[rVV10] Ge3Sb2Se3Te3 [P1], neutral Te vacancy (next to 6 Sb), 33-atom cell: mean outward shift of the defect site's first shell of neighbours = -0.261 Å, largest shift of a host atom = 0.502 Å
[r2SCAN+SOC] WMo2Ge6 [Immm], (010) surface, 12.3 Å film: density of states within about 0.2 eV of the Fermi level = 0.539 states/eV per atom
[SOGGA] BiInMg2 [Pmmn, No. 59], (001)-oriented surface, 10.5 Å film: surface energy = 0.5 J/m2
[HSE06 hybrid DFT] Ti3Ag [P4/nmm], Au substituting for Ag, 1 in 8: density of states within about 0.4 eV of the Fermi level = 0.776 states/eV per atom
[HSE06 hybrid DFT] Mg2BN2Br, (010)-oriented film, about 10 Å thick, with P for the outermost B: electron affinity = 2.6 eV
[r2SCAN meta-GGA] YGeS [P4/nmm], (101) surface, 10.3 Å film: work function = 4.3 eV
[DFT (PBEsol)] VCo [P63/mmc, No. 194], (10-10)-oriented surface, 4.1 Å film: mean distance to the nearest neighbour = 2.244 Å, distance between the film's outermost nuclei = 2.688 Å, shortest distance between two atoms = 2.209 Å
[r2SCAN+rVV10] CaMoO4 (calcium molybdenum oxide) [I41/amd, No. 141], (110)-oriented surface, 5.2 Å film: surface energy = 0.7 J/m2
[HSE06 hybrid DFT] In2PtMg6 [P31m, No. 157], point defect Co_{Pt}, 1 in 6: substitution energy = 3.4 eV
[DFT (PBEsol)] ordered Cu2Te0.5Se2.5 [Pmmn, No. 59], neutral point defect V_{Te}, 40-atom cell: density of states within about 0.4 eV of the Fermi level = 0.516 states/eV per atom
[MS-PBEl] KP [P212121], (100) surface, 15.0 Å film (remark: doubtful: the gap is so narrow that the bands may be crossed or inverted): computed smallest direct gap = 0.040 eV
[MACE-MPA-0 (machine-learned potential)] CaSr2P4 [Fdd2, No. 43]: lowest optical phonon at the zone centre (negative if imaginary) = 59.84 cm⁻¹
[r2SCAN+SOC] GaFrP [Immm, No. 71]: density of states within about 0.2 eV of the Fermi level = 0.216 states/eV per atom
[r2SCAN meta-GGA] Cd2AgLi3Ge2Se6Te2 [P1, No. 1]: mean electron effective mass = 0.17 m_e
[r2SCAN+D3(BJ)] hexagonal moly disilicide, vanadium-for-Si substitution, 1 in 18 (remark: doubtful: the moment doesn't fit the electron count, so bands are partly filled on this k-mesh): net spin moment of the cell = 1.148 μB, largest spin moment on one atom = 1.295 μB
[evGW0@r2SCAN] Li3As (trilithium arsenide) [P63/mmc, No. 194], (0001)-oriented surface, 15.6 Å film: computed smallest direct gap = 2.574 eV
[r2SCAN meta-GGA] ScNiNO [Pmmm], neutral O vacancy, 32-atom cell, from the pure elements: formation energy = 4.3 eV
[MS-B86bl] Na6S2O9 [I4/mmm, No. 139], neutral point defect V_{O} (6-fold site), 34-atom cell, from the pure elements (remark: doubtful: it includes the strain energy of another functional's geometry): formation energy = 5.0 eV
[OFR2] Al2In2AsSb3 [Pm, No. 6]: computed gap between filled and empty levels = 0.000 eV
[r2SCAN meta-GGA] Ba2P7Br [P21/m, No. 11], neutral point defect V_{P} (site 5 of 5), 40-atom cell: mean outward shift of the defect site's first shell of neighbours = 0.235 Å, largest shift of a host atom = 0.275 Å
[HSE06 hybrid DFT] Al2SiTe [I-42d, No. 122], (110)-oriented surface, 14.7 Å film: electron affinity = 4.3 eV
[HSE06 hybrid DFT] SnZrCa2N4 [P2/m, No. 10], point defect Sb_{Ca} (site 2 of 2), 1 in 8: computed widest gap near the Fermi level = 1.221 eV, computed gap between filled and empty levels = 0.000 eV
[DFT (PBEsol)] Ag2Pt5Mg [I4/mmm, No. 139], (100)-oriented surface, 7.9 Å film: work function = 5.0 eV
[r2SCAN meta-GGA] Bi2SnHg [Fm-3m, No. 225]: density of states within about 0.4 eV of the Fermi level = 0.622 states/eV per atom
[r2SCAN meta-GGA] AlCu3Ca2Ge4 [P-4m2, No. 115], neutral point defect Cu_{Ge} (site 1 of 3), 30-atom cell, from the pure elements: formation energy = 0.3 eV
[DFT (PBEsol)] Ti5NbO12 [C2/m, No. 12]: density of states within about 0.4 eV of the Fermi level = 0.434 states/eV per atom
[PBE0] beta-gallium monosulfide, point defect Cd_{Ga}, 1 in 16: computed widest gap near the Fermi level = 1.756 eV, largest spin moment on one atom = 0.129 μB; vs experiment: undoped GaS (beta polytype, hexagonal, P63/mmc): band gap = 2.53 eV (300 K, photomodulated reflectance)
[DFT (PBEsol)] FeW2MoS4 [P-1, No. 2]: net magnetic moment = 0.4 μB/atom
[DFT (PBEsol)] AlCuNiIr, (110)-oriented film, about 8 Å thick, with Co for the outermost Al: mean distance to the nearest neighbour = 2.447 Å, height between the outermost atoms = 6.689 Å, distance from a replaced site to the nearest atom of the rest of the film = 2.363 Å
[DFT-LDA] NiHf4Si [P4/mcc, No. 124], neutral point defect Hf_{Ni}, 24-atom cell, from the pure elements (remark: doubtful: it includes the strain energy of another functional's geometry): formation energy = 1.7 eV
[revTPSS] MoWSiGe3 [Amm2, No. 38]: reflectance at 589 nm = 56.93 %, refractive index at 589 nm = 5.993, extinction coefficient at 589 nm = 2.599, refractive index at 193 nm = 2.289, extinction coefficient at 193 nm = 4.055
[r2SCAN meta-GGA] PdRa2O3 [Immm, No. 71], (001)-oriented surface, 13.5 Å film: surface energy = 0.4 J/m2